Cd-site Tl (Tl_{Cd}) in Cd2HgO3 [R-3m, rhombohedral] (1 in 8) was studied in DFT-PBEsol, where its electronic DOS in a window of about ±0.4 eV centered on the Fermi energy equals 0.075 states/eV per atom.
Within BLYP, a neutral missing Hf atom (v_{Hf}) in Hf2WIrO8 [Cmmm, orthorhombic] (24-atom cell) is found to have a net μ_spin per cell of 1.996 μB and a largest on-site spin moment of 0.903 μB.
Within DFT-HSE06, Ca4PtAu(101) [P4/mmm, tetragonal] (8.1 Å film) (remark: doubtful: it includes the strain energy of another functional's geometry) is found to have a surface energy γ of 0.44 J m⁻².
Within PBEsol+DMFT, cobalt(II) selenide [R-3m, rhombohedral] is found to have a largest long-lived d-shell local moment in the paramagnetic state of 0.333 μB, a maximum equal-time d-shell moment of 1.525 μB and a quasiparticle mass enhancement of 1.600.
Within SOGGA, ordered WSe1.5Te0.5 [Pm, monoclinic] is found to have a calculated band gap of 0.00 eV.
LaGaBi2 [P6/mmm, hexagonal] was studied in DFT-r2SCAN, where its cell length a equals 13.70 Å and its lattice parameter c equals 4.388 Å. In experiments on it, a = 13.548, c = 4.394 Å (295 K, diffraction).
Within DFT-r2SCAN, Y3Cu4Si2(001) [C2/m, monoclinic] (23.0 Å film) is found to have an average nearest-neighbor distance of 2.554 Å, a film thickness (nucleus to nucleus) of 20.45 Å and a shortest interatomic contact of 2.316 Å.
Within DFT-r2SCAN, MgAl2B6(10-10) [P6/mmm, hexagonal] (18.2 Å film) is found to have a calculated band gap of 0.00 eV.